DFT results

With DFT (r2SCAN), we obtain for the ilmenite NaNbO3(0001) surface a surface energy γ of 0.45 J m-2.
Calculations on CdGaSbS (space group R3m) with DFT (r2SCAN) yield a shear elastic modulus of 26 GPa and a Young modulus of 68 GPa.
Calculations on MgMn6P4 (space group P-6m2) with DFT (r2SCAN) yield a shear elastic modulus of 87 GPa and a Young modulus of 210 GPa.
With DFT (r2SCAN), we obtain for cubic TiCoBi (space group F-43m) a ΔH_f of -0.27 eV atom⁻¹.
With DFT (r2SCAN), we obtain for orthorhombic La3Ni2Ge2 (space group Immm) a net spin moment of 0.00 μ_B/atom.
Calculations on wolframite-type GaTaO4 with DFT (r2SCAN) yield a net spin moment of 0.00 μ_B/atom.
With DFT (r2SCAN), we obtain for LiY2TlO (space group P4/mmm) a shear elastic modulus of 60 GPa and a Young modulus of 144 GPa.
With a learned potential, harmonic, on a structure that the potential relaxed and DFT didn't, we obtain for zinc blende AlN a MLIP-predicted lowest ω_opt(Γ) (< 0 if imaginary) of 669 cm⁻¹, a highest Γ-point phonon frequency without LO-TO splitting (machine-learning potential) of 669 cm⁻¹, a lowest vibrational wavenumber among modes that double the unit cell (machine-learned force field, negative when imaginary) of 237 cm⁻¹, a most negative phonon frequency (MLIP, 0 if no imaginary modes) of 0 cm⁻¹, a MLIP maximum phonon frequency of 955 cm⁻¹ and a first moment of the normalised phonon DOS from a machine-learned potential of 537 cm⁻¹. In experiments on AlN (F-43m), the highest zone-centre phonon is 646 cm⁻¹ (film, infrared spectroscopic ellipsometry).
Calculations on tetragonal CaBeO2 (space group I-42d) with DFT (r2SCAN) yield a theoretical density of 3.33 g/cm^3, an E_hull (compound itself excluded from the hull) of 187 meV/atom and an atomization energy per atom of 5.80 eV atom⁻¹.
With r2SCAN+rVV10, we obtain for monoclinic ordered SnTe0.25S0.75 (space group Pm) a bulk modulus K of 31 GPa.
With DFT (r2SCAN), we obtain for rhombohedral Ba2SrTeO6 (space group R-3) a theoretical density of 6.12 g/cm^3, an E_hull (compound itself excluded from the hull) of -45 meV/atom and an atomization energy per atom of 5.08 eV atom⁻¹.
Calculations on monoclinic Ag3Ga(PO4)2 (space group C2/m) with DFT (r2SCAN) yield a ΔH_f of -1.68 eV atom⁻¹.
Calculations on Sr3TlN (space group P63/mmc) with r2SCAN+rVV10 yield a theoretical density of 5.24 g/cm^3, an E_hull (compound itself excluded from the hull) of 18 meV/atom, an atomization energy per atom of 3.24 eV atom⁻¹ and an electronic density of states at the Fermi level N(E_F) of 0.17 per eV per atom.
Calculations on tetragonal ScMnRh2 (space group P4/mmm) with DFT (r2SCAN) yield a theoretical density of 8.36 g/cm^3, an E_hull (compound itself excluded from the hull) of -12 meV/atom, an atomization energy per atom of 5.33 eV atom⁻¹ and an electronic density of states at the Fermi level N(E_F) of 0.39 per eV per atom.
With DFT (r2SCAN), we obtain for the beta-Li3TaO4(021) surface (space group C2/c) a surface energy γ of 0.88 J m-2.
Calculations on cubic Zn2As2O7 (space group Fd-3m) with G0W0@r2SCAN yield a smallest direct energy gap from single-shot GW with r²SCAN orbitals and eigenvalues of 3.72 eV and an energy difference between the lowest direct and fundamental quasiparticle gaps (G₀W₀, r²SCAN starting point) of 0.38 eV.